Calculated properties

- NaCl-type LiI, +2% uniaxial strain along [001]: r2SCAN energy relative to the unstrained cell 0.895 meV/atom, uniaxial stress, positive in tension 0.540 GPa
- CsCl-type AlRu: PET-MAD-S 1.6 (machine-learned potential) longitudinal speed of sound in a polycrystal 6.546 km/s, transverse speed of sound in a polycrystal 3.666 km/s, elastic Debye temperature 513.5 K
- GaIn₂N₃ in Immm, No. 71: PBEsol volume 11.6 Å³/atom
- Al₂Ru₃Cu in P3̄m1, No. 164: PBEsol bulk modulus 227 GPa
- rock-salt PbSe: HSE06 calculated band gap 0.79 eV; vs lab value: band gap = 0.27 eV (approximate)
- ordered Hf₀.₅Zr₀.₅N in P4/mmm, No. 123: PET-OMAD-S (machine-learned potential) bulk modulus 255 GPa
- Ni₂YB₂C in I4/mmm, No. 139: r2SCAN density of states within about 0.2 eV of the Fermi level 0.459 states/eV per atom
- LiBaF3 in Pm-3m, at 6 GPa: GW (G0W0@PBE) calculated smallest direct gap 9.965 eV; vs lab value: LiBaF3 (Pm-3m) at ambient pressure: band gap = 9.8 eV
- Au2Bi in Fd-3m: r2SCAN density 15.47 g/cm³, mean distance to the nearest neighbour 3.003 Å, lattice constant a 8.030 Å, mean distance from Bi to its 16 nearest neighbours 3.366 Å; vs lab value: density = 15.5 g/cm³ (maldonite), a = 7.958 Å (maldonite)
- LiRhGa2 in Fm-3m: LDA elastic constant C44 90.01 GPa, Poisson's ratio (Hill average) 0.355
- 3R-InCuO₂: PBEsol volume 13.7 Å³/atom; vs lab value: volume = 13.60 Å³/atom (diffraction)
- hexagonal Li3P in P63/mmc, +1% biaxial strain in the (0001) plane: PET-OMat-S (machine-learned potential) energy relative to the unstrained cell 1.071 meV/atom, mean in-plane stress, positive in tension 1.145 GPa
- VTi₂CN₂ in P3m1, No. 156: PET-OMat-S (machine-learned potential) (remark: without LO-TO splitting) highest zone-center phonon frequency 655 cm-1
- rock-salt ScSb: PBE bulk modulus 67 GPa; vs lab value: bulk modulus = 58 GPa (powder, synchrotron X-ray diffraction under pressure)
- Li3Sb in Fm-3m, +0.8% biaxial strain in the (001) plane: PBEsol lowest optical phonon at the zone centre (negative if imaginary) 169.2 cm⁻¹
- ordered Sc₀.₅Al₀.₅N in P4̄m2, No. 115, on the lattice of GaAlN2: HSE06 calculated smallest direct gap 4.230 eV
- ordered KMgSb₀.₅P₀.₅ in Imma, No. 74: LDA volume 26.7 Å³/atom
- Al₂InP₂As in P3m1, No. 156: GFN1-xTB (tight binding) (remark: without LO-TO splitting) highest zone-center phonon frequency 413 cm-1
- ordered Ta₀.₅Nb₀.₅P in P4/mmm, No. 123: PBEsol bulk modulus 192 GPa
- CaF2-type CoSi₂, -2% uniaxial strain along [001]: PBEsol density 5.126 g/cm³, mean distance to the nearest neighbour 2.297 Å, shortest distance from Si to its first shell of neighbours 2.297 Å, longest distance from Si to its first shell of neighbours 2.297 Å, mean transverse strain 0.761 %; vs lab value: unstrained CoSi2 (cubic, Fm-3m): density = 4.95 g/cm³
- InScYN₃ in P3m1, No. 156: WC mean electron effective mass 0.47 m_e
- L12 Al₃Sc in Pm3̄m, No. 221: PET-OMAD-S (machine-learned potential) shear modulus (Hill average) 62.10 GPa, Young's modulus (Hill average) 149.1 GPa, elastic constant C11 158.5 GPa, elastic constant C12 44.96 GPa, elastic constant C44 65.93 GPa, highest zone-centre vibration of the computed cell 344.0 cm⁻¹; vs lab value: shear modulus = 68 GPa, Young's modulus = 166 GPa (295 K)
- Ga₂Au in Fm3̄m, No. 225, +1.5% uniaxial strain along [001]: PBEsol density of states within about 0.2 eV of the Fermi level 0.310 states/eV per atom, mean Fermi velocity 11.10 10⁵ m/s, Drude plasma energy (mean over directions) 7.639 eV, Drude plasma energy (in the basal plane) 7.556 eV, Drude plasma energy (along c) 7.803 eV, resistivity times mean free path, ρλ (mean over directions) 10.20 10⁻¹⁶ Ω m²
- AlAg₂Ti in P4mm, No. 99: EAM (force field) elastic constant C44 35.76 GPa, Poisson's ratio (Hill average) 0.366, longitudinal speed of sound in a polycrystal 4.168 km/s, transverse speed of sound in a polycrystal 1.915 km/s, elastic Debye temperature 248.4 K